DFT-LDA run on MoTe₄W, 2D sheet, in-plane strain: +1.6%, biaxial finished: strain energy = 6.284 meV/atom, average in-plane stress σ_2D (+ tensile, − compressive) = 1.752 N/m
DFT-LDA run on NbWTe4, sheet, +2% biaxial strain in its plane finished: WF = 5.2 eV
DFT (PBEsol) run on VNbO4 [Cmmm] finished: E_f = -2.5 eV per atom
B3LYP run on In3GaAs4 [P-43m] finished: calculated smallest direct gap = 0.646 eV [experiment: In3GaAs4 (alloy, F-43m): band gap = 0.57 eV (13 K, photoluminescence)]
MACE-MPA-0 (machine-learned potential) run on GaIn₃O₆ [Cm] finished: E_f = -1.7 eV per atom
HSE06@PBE run on HfIn₂O₇Si [Cm] finished: calculated smallest direct gap = 4.401 eV
PBE+D4 run on Al₄AsBa₂P₃ [P2₁], uniaxially strained by -1.5% along [100] (remark: doubtful: the k-points may have missed a band edge, or a crossing of bands) finished: average electron effective mass = 0.50 m0
rigid-ion Morse (force field) run on delafossite CuO₂Sc [R3̄m], +2.4% strain along [0001], no Poisson relaxation finished: strain energy = 10.94 meV/atom, uniaxial stress (tension positive) = 11.00 GPa
PBE+D3(BJ) run on CdSSeZn [P3m1] finished: average electron effective mass = 0.11 m0
PET-OMat-S+D3(BJ) (machine-learned potential) run on In4Te2SeS [P3m1] finished: C44 = 8.37 GPa, Poisson's ratio ν_H in the Hill approximation = 0.298
DFT (PBEsol) run on Ag₂NiPd [Pmmm], (010) biaxial strain, ε = +1.6% finished: V/N = 15 Å³/atom
rev-vdW-DF2 run on CdI2-type Se₂Sn, uniaxially strained by -1% along [11̄00] finished: V/N = 27 Å³/atom [experiment: unstrained Se2Sn (P-3m1): volume = 25.74 Å³/atom (diffraction)]